Li2ZnCdIn2Se6 (P1) by r²SCAN+D3(BJ)-ATM → ΔH<sub>f</sub> -0.95 eV atom⁻¹
triclinic Ba<sub>2</sub>Se<sub>3</sub> (P-1, triclinic) by AM05 → calculated electronic band gap 1.27 eV
wurtzite zinc oxide by PET-MAD-S 1.6 (machine-learned potential) → cell volume per atom 11.8 A^3/atom; vs experiment: volume = 11.90 Å³/atom (293 K, diffraction)
tetragonal CsFrAt<sub>2</sub> (P4/mmm, tetragonal) by optB88-vdW → cell volume per atom 51.7 A^3/atom
Ba3Zr2SnO9 (P-3m1) by BLYP (remark: doubtful: it includes the strain energy of another functional's geometry) → ΔH<sub>f</sub> -3.16 eV atom⁻¹
VNbMoP3 (R3), -1.6% biaxial strain in the (0001) plane by r2SCAN → lowest Γ-point phonon frequency excluding acoustic modes (imaginary reported as negative) 209.5 cm^-1
BeCdZn2Se4 (R3m) by WC (remark: doubtful: it includes the strain energy of another functional's geometry) → ΔH<sub>f</sub> -0.61 eV atom⁻¹
monoclinic SnAg (P2<sub>1</sub>/m, monoclinic) by PBEsol → cell volume per atom 21.2 A^3/atom
orthorhombic AlV<sub>2</sub> (Cmcm, orthorhombic), ε<sub>biax</sub> = +3% in the (010) plane by r2SCAN → longest V–neighbour distance in the first coordination sphere 3.063 Å, strain component in the direction normal to (010) -3.750 %
tetragonal PdBaGe<sub>3</sub> (I4mm, tetragonal) by MS2 → D(E) averaged from about 0.2 eV below to about 0.2 eV above E<sub>F</sub> 0.371 states/eV per atom
rhombohedral ordered Zr<sub>0.5</sub>Hf<sub>0.5</sub>N (R-3m, rhombohedral) by r2SCAN → D(E) averaged from about 0.2 eV below to about 0.2 eV above E<sub>F</sub> 0.308 states/eV per atom, Fermi velocity averaged over the Fermi surface 8.560 10⁵ m/s, directionally averaged bare plasma frequency 7.868 eV, Drude ħω_p (ab-plane component) 8.204 eV, Drude ħω_p (c-axis component) 7.148 eV, (ρλ)_avg over directions 7.802 10⁻¹⁶ Ω m²
hexagonal Al<sub>3</sub>RuY<sub>3</sub>Si<sub>2</sub> (P-62m, hexagonal) by PBEsol+DMFT → calculated electronic band gap 0.00 eV
rhombohedral Ga<sub>5</sub>N<sub>3</sub>P<sub>2</sub> (R-3m, rhombohedral) by PBEsol → K<sub>0</sub> 144 GPa
rhombohedral titanium monofluoride (R-3m, rhombohedral), external pressure of 1.5 GPa by r²SCAN+D3(BJ) → cell volume per atom 12.6 A^3/atom
orthorhombic ordered KNa<sub>0.5</sub>Li<sub>0.5</sub>ZnSe<sub>2</sub> (C222, orthorhombic) by PBEsol → calculated electronic band gap 1.49 eV
Tl3PS3 (R3m) by PBEsol → cell volume per atom 24.9 A^3/atom
tetragonal Na<sub>2</sub>GeN<sub>2</sub> (I4/mmm, tetragonal), ε<sub>biax</sub> = -0.75% in the (100) plane by r2SCAN → lowest Γ-point phonon frequency excluding acoustic modes (imaginary reported as negative) 97.68 cm^-1
trigonal TlCdKCl<sub>6</sub> (P312, trigonal) by r2SCAN → effective mass of electrons 0.93 m_0
orthorhombic Sr<sub>3</sub>BaAsGe<sub>3</sub> (Pmm2, orthorhombic) by r2SCAN → ΔH<sub>f</sub> -0.78 eV atom⁻¹
monoclinic ordered MgSiP<sub>1.5</sub>As<sub>0.5</sub> (C2, monoclinic) by PET-OMAD-S (machine-learned potential) → ΔH<sub>f</sub> -0.38 eV atom⁻¹
rock salt silver bromide by PBEsol → calculated direct band gap 2.565 eV; vs experiment: AgBr (phase not stated): smallest direct gap = 4.44 eV (4.2 K, exciton peak plus binding energy, optical absorption)
tetragonal Ga<sub>2</sub>BAs<sub>3</sub> (I-4m2, tetragonal), ε<sub>biax</sub> = +3% in the (001) plane by r2SCAN → strain energy E<sub>s</sub> 16.46 meV per atom, mean biaxial stress (tension positive) 4.302 GPa
scheelite-type BaWO4 (I41/a), at 4.5 GPa by r²SCAN+SOC → calculated direct band gap 5.260 eV
orthorhombic SnHgAg<sub>2</sub>S<sub>2</sub>Se<sub>2</sub> (Fmm2, orthorhombic), ε<sub>biax</sub> = -1.2% in the (001) plane by rVV10 → strain energy E<sub>s</sub> 0.888 meV per atom, mean biaxial stress (tension positive) -0.421 GPa
tetragonal Al<sub>2</sub>SSe<sub>2</sub> (I4<sub>1</sub>md, tetragonal) by LDA → ΔH<sub>f</sub> -0.88 eV atom⁻¹
monoclinic BiCaSbF<sub>8</sub> (Cm, monoclinic) by TM (remark: doubtful: it includes the strain energy of another functional's geometry) → ΔH<sub>f</sub> -2.89 eV atom⁻¹
tetragonal GaNi<sub>2</sub>Co (P4/mmm, tetragonal), keeping the PtNi<sub>2</sub>Ga lattice by r2SCAN → D(E) averaged from about 0.2 eV below to about 0.2 eV above E<sub>F</sub> 0.648 states/eV per atom, Fermi velocity averaged over the Fermi surface 2.794 10⁵ m/s, spin polarization around the Fermi energy -51.26 %, maximum local spin moment 1.876 μ_B
hexagonal LaFBr<sub>2</sub> (P6<sub>3</sub>/mmc, hexagonal), -1.5% uniaxial strain parallel to [11-20] by DSH → calculated electronic band gap 6.45 eV
monoclinic SnCaSr<sub>2</sub>Te<sub>3</sub>Se (Pm, monoclinic) by PBEsol → ε(0) 19.1
trigonal Hg<sub>2</sub>Cd<sub>4</sub>STe<sub>5</sub> (P3m1, trigonal), ε<sub>biax</sub> = -1% in the (0001) plane by PET-OMAD-S (machine-learned potential) → strain energy E<sub>s</sub> 1.400 meV per atom, mean biaxial stress (tension positive) -0.691 GPa
D0a Ni<sub>3</sub>Mo by AM05 (remark: doubtful: it includes the strain energy of another functional's geometry) → ΔH<sub>f</sub> -0.12 eV atom⁻¹
Zr2LiAu (P4/mmm) by PBEsol → K<sub>0</sub> 101 GPa